Compound, Space group, Case, Method, Atomic volume [Å3/atom], observed
Ag3TlTiS4, P-43m, -, r²SCAN, 25.9, -
CuPTe3, Cmc21, -, PBEsol, 25.7, -
Sn2Ge3C, P3m1, -, r²SCAN, 22.4, -
InNF, C2/m, -, rVV10, 20.8, -
MoCo5Pt6, Immm, at 4 GPa, EAM (force field), 13.1, -
Sr2AuAl, R3m, -, LDA, 32.9, -
FeCo3Au3, R3m, -, MACE-MPA-0 (machine-learned potential), 14.6, -
Rb2SeI6, Fm-3m, -, SCAN, 41.6, -
TiPt2Se6, C2/m, -, r²SCAN+rVV10, 22.1, -
BeSc2SiN4, I-42m, -, r²SCAN, 11.4, -
C2H6N10S2, P-1, -1% biaxial strain in the (001) plane, r²SCAN+D3(BJ), 10.3, -
TiMoS2Se2, P3m1, -, rVV10, 20.5, -
ZrTiCo2, Fm-3m, -2.4% biaxial strain in the (111) plane, N12, 14.2, -
Y2C3N6, R-3c, "(0001) biaxial strain, ε = +2.4%", PBEsol, 16.6, -
Pb5Hf3Ti2O15, R3m, -, r²SCAN, 13.5, -
C22H12S2, P21, P = 2 GPa, SevenNet-0+D3(BJ) (machine-learned potential), 8.9, "C22H12S2 (P21) at ambient pressure: volume 10.66 Å³/atom (293 K, diffraction)"